First-principles data

orthorhombic CN2Ni in Cmcm | PBEsol | cell volume per atom 9.2 A^3/atom [measured: CN2Ni (P63/mmc): volume = 9.98 Å³/atom (293 K, diffraction)]
orthorhombic CdPb2SnTe4 in Imm2 | PBEsol | cell volume per atom 31.3 A^3/atom
monoclinic Hf4N4RuV in Cm | MACE-MPA-0 (machine-learned potential) | cell volume per atom 12.7 A^3/atom
La4TiAsTe2 in P2/m | MACE-MPA-0 (machine-learned potential) | cell volume per atom 32.6 A^3/atom